First-principles data

compound	symmetry	system	expt.	functional	result
Sn₃Hf₄Te₃S₈	P3	-	-	r2SCAN+rVV10	total magnetic moment per atom 0.0 μB per atom
NaTl3F6	Fm-3m	-	-	HSE06	theoretical energy band gap 4.9 eV
V₂Y₃N₆	I4/mmm	-	-	r2SCAN	rigidity modulus 100.5 GPa; modulus of elasticity 257 GPa
Rb5Co2S5	P21/m	-	-	r2SCAN	ρ_calc 3.05 g cm⁻³; E_hull (compound itself excluded from the hull) 87 meV per atom; atomization energy per atom 3.29 eV per atom
RbLaF4	I41/amd	-	-	PBEsol	ρ_calc 4.68 g cm⁻³
Mn₂Ca₂AsCl₅	R3̄m	-	-	r2SCAN+U+rVV10	formation energy per atom -1.9 eV per atom
SnGaBaH	P3m1	-	-	r2SCAN	formation energy per atom -0.6 eV per atom
RbBaF3	R3c	-	-	HSE06	V/N 24 Å^3/atom
RuOF₃	Cc	-	-	r2SCAN	highest magnetic moment on any atom 1.16 μB; saturation magnetic polarisation Js 0.00 T; FM stabilisation energy against the most favourable competing order -227 meV per magnetic atom
CdTeO₃	Aem2	-	CdTeO3 (Pnma): volume = 14.95 Å³/atom (293 K, diffraction)	r2SCAN+rVV10	V/N 14 Å^3/atom
KO3	I4/mcm	compare: mixture	volume = 16.35 Å³/atom (diffraction), formation enthalpy = -260 kJ/mol (at 298.16 K)	PBEsol	V0 (PBEsol) 16.44 Å^3/atom; formation energy calculated with the PBEsol functional -0.687 eV per atom; maximum local magnetic moment (PBEsol) 0.27 μB
GaAg₂Li₄	C2	-	-	r2SCAN+rVV10	formation energy per atom -0.1 eV per atom
SiAsO₃F	Pnma	-	-	r2SCAN+rVV10	V/N 14 Å^3/atom
Sr₂Li₁₁N₅	Cmmm	-	-	PBEsol, Reuss's bound at 300 K	PBEsol Reuss bulk modulus KR at 300 K 52.1 GPa
ilmenite-type SnTiO₃	-	-	-	r2SCANh	formation energy per atom -2.6 eV per atom
CrScF₆	P2₁/c	-	-	r2SCAN+U	highest magnetic moment on any atom 2.41 μB; saturation magnetic polarisation Js 0.00 T; FM stabilisation energy against the most favourable competing order -1 meV per magnetic atom